DFT results

r2SCAN+rVV10 run on γ-selenious anhydride (Pmc21) finished: formation energy per atom = -0.75 eV atom⁻¹ [measured: SeO2 (P42/mbc): formation enthalpy -53.9 kcal/mol (298 K)]
r²SCAN run on TaRh2Zn (I4/mmm) finished: D_calc = 12.94 g/cm3, crystal binding energy relative to isolated atoms = 5.73 eV atom⁻¹, D(E_F) = 0.28 per eV per atom
r2SCAN+U+rVV10 run on Mo2OBr4 (C2/m) finished: D_calc = 5.02 g/cm3, energy above the convex hull of competing phases = 155 meV atom⁻¹
r2SCAN+rVV10 fit to orders run on NaMn2AsTe (I41md), transition: Néel finished: Weiss constant from a fit to ordered spin states = -2197 K, magnon bandwidth W from a fit to the energies of magnetic configurations = 188 meV, spin-wave speed c from a spin model fitted to the energies of magnetic orderings = 48.2 km s⁻¹
r2SCAN+U run on Ca2FeClF6 (P4/mmm) finished: average volume per atom = 19.5 Å3/atom
r²SCAN run on Mn2Pd2SbTe (P-4m2) finished: net magnetization = 1.52 μ_B/atom
r2SCAN+rVV10 run on Tl2HgO2 (C2/m) finished: D_calc = 9.96 g/cm3, crystal binding energy relative to isolated atoms = 2.87 eV atom⁻¹
r2SCAN+rVV10 run on RaZrF6 (R-3) finished: formation energy per atom = -4.16 eV atom⁻¹
r2SCAN+U run on LiAg2BiNiO5 (C2/m) finished: formation energy per atom = -1.03 eV atom⁻¹
r2SCAN+rVV10 run on Sr2AlOsO6 (C2) finished: D_calc = 7.07 g/cm3, energy above the convex hull of competing phases = 26 meV atom⁻¹, crystal binding energy relative to isolated atoms = 6.00 eV atom⁻¹
r²SCAN run on Ba2Ca2Fe4O9 (P4/mmm) finished: average volume per atom = 13.3 Å3/atom
HSE06 run on NaAlO(CO3) (P-6) finished: net magnetization = 0.00 μ_B/atom
HSE06 run on NaCaN (F-43m) finished: theoretical electronic band gap = 2.18 eV
HSE06 run on potassium metathioborate (KBS2) (Immm) finished: theoretical direct gap E_g^dir = 3.69 eV
r²SCAN run on Ba3RhO5 (P4/mmm) finished: D_calc = 6.60 g/cm3, energy above the convex hull of competing phases = 9 meV atom⁻¹, crystal binding energy relative to isolated atoms = 5.15 eV atom⁻¹, D(E_F) = 0.29 per eV per atom
r²SCAN run on PaRh6GeAs3 (P-6m2) finished: average volume per atom = 15.6 Å3/atom
HSE06 run on Cs3LaV2O8 (P-3m1) finished: theoretical electronic band gap = 5.02 eV
r²SCAN run on LaCo2PtAl5 (I4mm) finished: D_calc = 6.67 g/cm3, energy above the convex hull of competing phases = 67 meV atom⁻¹, crystal binding energy relative to isolated atoms = 4.80 eV atom⁻¹, D(E_F) = 0.35 per eV per atom
r2SCAN+U run on Mn2Te3O8 (C2/c) finished: site magnetic moment (max.) = 4.17 Bohr magnetons, μ_0M = 0.00 T, energy of the lowest non-ferromagnetic order relative to the ferromagnetic state = -11 meV per magnetic atom
r²SCAN run on α-RuP4 (P21/c) finished: average volume per atom = 15.5 Å3/atom [measured: RuP4 (P-1): volume 15.44 Å³/atom (diffraction)]
r2SCAN+rVV10 run on KCaScS3 (P21/m) finished: crystal binding energy relative to isolated atoms = 4.84 eV atom⁻¹
HSE06 run on Ti2SnS5 (P21/m) finished: theoretical direct gap E_g^dir = 0.97 eV
a fit to the RPA's screening (on r2SCAN's bands) run on bismuthinite (bismuth sulphide) (Pnma) finished: range-separation parameter μ = 1.22 Å⁻¹
HSE06 run on Tl2Hg3S4 (Ibam) finished: theoretical direct gap E_g^dir = 1.54 eV
DD-r2SCANH with spin-orbit coupling run on Na2CuAlAs2 (Pccm) finished: theoretical electronic band gap = 1.57 eV
PBE run on YTiSeS (P63mc) finished: formation energy per atom = -1.53 eV atom⁻¹
r²SCAN run on Na3FeO2 (C2/m) finished: site magnetic moment (max.) = 2.57 Bohr magnetons, μ_0M = 0.00 T, energy of the lowest non-ferromagnetic order relative to the ferromagnetic state = -21 meV per magnetic atom
HSE06 run on MgNiO(OH)F (P3m1) finished: formation energy per atom = -2.15 eV atom⁻¹
r²SCAN run on Cs5CuSb2 (R-3m) finished: D_calc = 4.51 g/cm3, energy above the convex hull of competing phases = -4 meV atom⁻¹, crystal binding energy relative to isolated atoms = 2.04 eV atom⁻¹
r²SCAN run on BaPa2O6 (P-3m1) finished: D_calc = 8.64 g/cm3, energy above the convex hull of competing phases = -22 meV atom⁻¹, crystal binding energy relative to isolated atoms = 7.30 eV atom⁻¹
PBE run on silver hexafluorotantalate (AgTaF6) (Fm-3m) finished: D_calc = 3.84 g/cm3, energy above the convex hull of competing phases = -90 meV atom⁻¹, crystal binding energy relative to isolated atoms = 4.95 eV atom⁻¹
r²SCAN run on NaBa3N (P63/mmc) finished: formation energy per atom = -0.39 eV atom⁻¹